PBEsol+SOC gives an Al3CoTa2(10-10) slab [P63/mmc, no. 194] (4.4 Å film) a total magnetic moment per atom of 0.11 μB/atom. OFR2 gives RbVBr3 [P63/mmc] a total magnetic moment per atom of 0.60 μB/atom. HISS predicts that a (0001) film of Ru2Co5 (about 14 Å thick ({111} on the underlying cubic axes), with Fe for the outermost Ru) has a total magnetic moment per atom of 2.26 μB/atom. Measurements on WCoBa2O6 (Fm-3m) find a saturation moment per atom of 0.21 μB (in a saturating field, 1.6 K, pulsed-field magnetization). WC predicts that double perovskite WCoBa2O6 has a total magnetic moment per atom of 0.30 μB/atom. DFT-PBEsol gives the (11-20) surface of BaNbRhO6 [P312] (5.3 Å film) a total magnetic moment per atom of 0.00 μB/atom. DFT-PBEsol predicts that V5Mn6Si [Cmmm] has a total magnetic moment per atom of 0.05 μB/atom. DFT-PBEsol gives Fe4Ni3 [R3m] a total magnetic moment per atom of 1.66 μB/atom. DFT-PBEsol predicts that a L12 Ni3Pt(111) slab (4.2 Å film) has a total magnetic moment per atom of 0.64 μB/atom.